Calculated properties

HgSb2O6 (P-31m, #162) by DFT-r2SCAN => average volume per atom 13.3 Å3/atom
CsBiO2 (C2/c, #15) by DFT-HSE06 => average volume per atom 25.3 Å3/atom
Cu2CdO2 (I4_1/amd, #141) by DFT-HSE06 => average volume per atom 13.2 Å3/atom
K2HgTe2 (C2/m, #12) by r2SCAN+rVV10 => average volume per atom 40.9 Å3/atom
K2Mg2Be3F12 (P213) by DFT-r2SCAN => average volume per atom 12.6 Å3/atom [observed: volume 12.67 Å³/atom (diffraction)]
Ba2ZnF6 (I4/mmm) by DFT-r2SCAN => average volume per atom 15.1 Å3/atom
CuAuS (Cmme) by DFT-r2SCAN => average volume per atom 22.0 Å3/atom
BaGe(BO3)2 (R-3, #148) by DFT-r2SCAN => average volume per atom 11.7 Å3/atom